Compound & Symmetry & Method & Result & observed \\
\hline
CaRhSiN & P4/nmm & GGA-PBEsol & single-crystal elastic constant C33 248.5 GPa; single-crystal elastic constant C44 67.87 GPa; ν (Hill average) 0.298; longitudinal wave velocity of the polycrystalline aggregate 6.417 km/s; transverse sound velocity v$_{t}$ of the polycrystalline aggregate 3.441 km/s; θ$_{D}$ from the mean sound velocity 459.7 K & - \\
NbZrHf$_{2}$N$_{4}$ & R$\bar{3}$m & GGA-PBEsol & single-crystal elastic constant C33 439.1 GPa; single-crystal elastic constant C44 217.4 GPa; ν (Hill average) 0.260; longitudinal wave velocity of the polycrystalline aggregate 6.803 km/s; transverse sound velocity v$_{t}$ of the polycrystalline aggregate 3.877 km/s; θ$_{D}$ from the mean sound velocity 572.0 K & - \\
Ti$_{3}$Al$_{4}$C$_{6}$ & R$\bar{3}$m & HSE06 hybrid DFT & single-crystal elastic constant C33 416.7 GPa; single-crystal elastic constant C44 137.2 GPa; ν (Hill average) 0.227 & - \\
Y$_{4}$La & R$\bar{3}$m & GGA-PBEsol & single-crystal elastic constant C33 81.21 GPa; single-crystal elastic constant C44 22.15 GPa; ν (Hill average) 0.244; longitudinal wave velocity of the polycrystalline aggregate 3.703 km/s; transverse sound velocity v$_{t}$ of the polycrystalline aggregate 2.154 km/s; θ$_{D}$ from the mean sound velocity 225.3 K & - \\
Sn$_{4}$AuCo & P4/mmm & GGA-PBEsol & single-crystal elastic constant C33 131.5 GPa; single-crystal elastic constant C44 19.29 GPa; ν (Hill average) 0.369; longitudinal wave velocity of the polycrystalline aggregate 3.641 km/s; transverse sound velocity v$_{t}$ of the polycrystalline aggregate 1.659 km/s; θ$_{D}$ from the mean sound velocity 199.2 K & - \\
AlIn$_{5}$N$_{4}$P$_{2}$ & P3m1 & GGA-PBEsol & single-crystal elastic constant C33 199.0 GPa; single-crystal elastic constant C44 28.49 GPa; ν (Hill average) 0.349; empirically estimated Vickers hardness 5.235 GPa & - \\
WC-type NbN & - & r2SCAN meta-GGA & single-crystal elastic constant C33 809.9 GPa; single-crystal elastic constant C44 226.8 GPa; ν (Hill average) 0.222; longitudinal wave velocity of the polycrystalline aggregate 8.813 km/s; transverse sound velocity v$_{t}$ of the polycrystalline aggregate 5.269 km/s; θ$_{D}$ from the mean sound velocity 783.9 K & NbN (hexagonal epsilon-NbN, P63/mmc): Poisson's ratio = 0.272 (ceramic, 300 K, ultrasonic interferometry), longitudinal speed of sound = 8.77 km/s (ceramic, 300 K, ultrasonic interferometry), transverse speed of sound = 4.91 km/s (ceramic, 300 K, ultrasonic interferometry), Debye temperature = 738 K (ceramic, 300 K, from elastic constants, ultrasonic interferometry) \\
Sr2RuNiSi2 & P-4m2 & GGA-PBEsol & single-crystal elastic constant C33 28.71 GPa; single-crystal elastic constant C44 23.97 GPa; ν (Hill average) 0.182; longitudinal wave velocity of the polycrystalline aggregate 4.072 km/s; transverse sound velocity v$_{t}$ of the polycrystalline aggregate 2.540 km/s; θ$_{D}$ from the mean sound velocity 293.5 K & - \\
Ba5Zn4Ga & P4/mmm & GGA-PBEsol & single-crystal elastic constant C33 44.17 GPa; single-crystal elastic constant C44 21.38 GPa; ν (Hill average) 0.217; longitudinal wave velocity of the polycrystalline aggregate 3.035 km/s; transverse sound velocity v$_{t}$ of the polycrystalline aggregate 1.825 km/s; θ$_{D}$ from the mean sound velocity 189.8 K & - \\
ScPd4Ga2Al & R-3m & GGA-PBEsol & single-crystal elastic constant C33 201.1 GPa; single-crystal elastic constant C44 32.48 GPa; ν (Hill average) 0.380; longitudinal wave velocity of the polycrystalline aggregate 4.784 km/s; transverse sound velocity v$_{t}$ of the polycrystalline aggregate 2.103 km/s; θ$_{D}$ from the mean sound velocity 287.1 K & - \\
PdPt$_{3}$CaB & P6/mmm & HISS & single-crystal elastic constant C33 287.2 GPa; single-crystal elastic constant C44 44.96 GPa; ν (Hill average) 0.327 & - \\
V$_{2}$Ti & P6$_{3}$/mmc & GGA-PBEsol & single-crystal elastic constant C33 198.2 GPa; single-crystal elastic constant C44 4.05 GPa; ν (Hill average) 0.474; longitudinal wave velocity of the polycrystalline aggregate 5.455 km/s; transverse sound velocity v$_{t}$ of the polycrystalline aggregate 1.216 km/s; θ$_{D}$ from the mean sound velocity 170.3 K & - \\